At the rev-vdW-DF2 level, tetragonal LaC2 (I4/mmm) shows a unit-cell parameter a of 3.920 Å and a unit-cell parameter c of 6.562 Å. Measurements on it find a = 3.935, c = 6.571 Å (α, tetragonal CaC2 type). At the vdW-DF3-opt2 level, Zr2InC MAX phase (P63/mmc) shows a unit-cell parameter a of 3.347 Å and a unit-cell parameter c of 14.982 Å. In the lab, it shows a = 3.34, c = 14.91 Å (MAX phase). At the PBE level, alpha-tin(II) selenide (Pnma) shows a unit-cell parameter a of 11.750 Å, a unit cell dimension b of 4.198 Å and a unit-cell parameter c of 4.591 Å. In experiments on it, a = 11.5, b = 4.1, c = 4.4 Å (orthorhombic, Pnma setting, powder X-ray diffraction, on the paper's own axes). According to revPBE, wurtz-kesterite Li2ZnSnSe4 has a unit-cell parameter a of 6.874 Å, a unit cell dimension b of 7.223 Å, a unit-cell parameter c of 10.969 Å and a β angle of 128.74 deg. Experimentally, Li2ZnSnSe4 (Pc) has a = 6.685, b = 7.03 Å (single crystal, 296 K, single-crystal X-ray diffraction, on the paper's own axes). At the PBEsol level, LaTe3 (Cmcm) shows a unit-cell parameter a of 4.398 Å, a unit cell dimension b of 26.286 Å and a unit-cell parameter c of 4.340 Å. In experiments on it, a = 4.405, c = 4.42 Å (on the paper's own axes). At the revPBE level, B2 ScRu shows a unit-cell parameter a of 3.230 Å. Experiment gives ScRu (Pm-3m) a = 3.203 Å (experimental lattice constant quoted from earlier work). According to revPBE+D3, CsSbS2 (P21/c) has a unit-cell parameter a of 7.573 Å, a unit cell dimension b of 9.747 Å, a unit-cell parameter c of 7.167 Å and a β angle of 102.72 deg. Experiment gives it a = 7.715, c = 7.059 Å (structure determination, on the paper's own axes). According to HSEsol, diopside (calcium magnesium disilicate) (C2/c) has a unit-cell parameter a of 9.704 Å, a unit cell dimension b of 8.847 Å, a unit-cell parameter c of 5.227 Å and a β angle of 106.00 deg. Measurements on it find a = 9.747, b = 8.932, c = 5.249 Å (powder XRD, on the paper's own axes). At the revPBE level, L12 TiRh3 shows a unit-cell parameter a of 3.866 Å. In the lab, it shows a = 3.845 Å (annealed at 600 to 900 C). At the BLYP level, half-Heusler ZrNiSn (F-43m) shows a unit-cell parameter a of 6.239 Å. Experiment gives it a = 6.109 Å (neutron powder diffraction). According to vdW-DF2, defect chalcopyrite zinc selenogallate has a unit-cell parameter a of 5.772 Å and a unit-cell parameter c of 11.384 Å. Experiment gives it a = 5.496, c = 10.99 Å (thiogallate). At the r2SCAN level, ottemannite Sn2S3 (Pnma) shows a unit-cell parameter a of 9.184 Å, a unit cell dimension b of 3.759 Å and a unit-cell parameter c of 14.419 Å. In the lab, it shows a = 8.878, b = 3.751, c = 14.02 Å (diffraction, on the paper's own axes).